We ran r²SCAN on orthorhombic ScLiSe₂ (Pna2₁, No. 33) (on the lattice of LiInSe2) and found that its mean distance to the closest neighbouring atom is 2.568 Å and its average nearest-neighbor distance at the 4-coordinate Sc site is 2.568 Å.
We ran GGA-PBEsol on tetragonal Al₂ScBiO₆ (I4̄2m, No. 121) (at 8 GPa) and found that its hole eff. mass (directional harmonic avg.) is 0.871 m₀.
We ran vdW-DF-cx on ZnO (zinc monoxide) and found that its volume is 12 Å³/atom. In the lab, it shows a volume of 11.80 Å³/atom (diffraction).
We ran EAM (force field) on TaW5Mo2 (Pm) (-2% biaxial strain in the (010) plane) and found that its energy relative to the unstrained structure is 21.26 meV atom⁻¹ and its average in-plane stress (tensile positive) is -10.99 GPa.
When monoclinic Cu₂NiAg (Cm, No. 8) is calculated with GGA-PBEsol, the volume is 12 Å³/atom.
We ran WC on rhombohedral InHgO₂ (R3̄m, No. 166) and found that its electronic density of states near the Fermi level (within about 0.2 eV) is 0.392 states/eV per atom and its average Fermi velocity is 3.478 10⁵ m/s.
When cubic rhenium(VI) oxide (Pm3̄m, No. 221) (started as R-3c) is calculated with r²SCAN (remark: doubtful), the electronic density of states near the Fermi level (within about 0.4 eV) is 0.210 states/eV per atom.
We ran PET-OMat-S (machine-learned potential) on Ti2NiCu (P21/m) and found that its compression modulus is 136 GPa.
We ran SevenNet-l3i5 (machine-learned potential) on rhombohedral NiPd (R3̄m, No. 166) (started as CuPt type) and found that its total energy with respect to the R3̄m structure is -26.01 meV atom⁻¹.
When rhombohedral NiMo (R3̄m, No. 166) is calculated with r2SCAN+rVV10, the electronic density of states near the Fermi level (within about 0.2 eV) is 1.151 states/eV per atom and the average Fermi velocity is 4.418 10⁵ m/s.
We ran GGA-PBEsol on SnZrO3 (Pm-3m) (at 5 GPa) and found that its calculated direct gap Eg,dir is 1.656 eV.
When hexagonal ReMoS₄ (P6̄m2, No. 187) is calculated with r²SCAN, the magnetic moment is 0.2 μ_B/atom.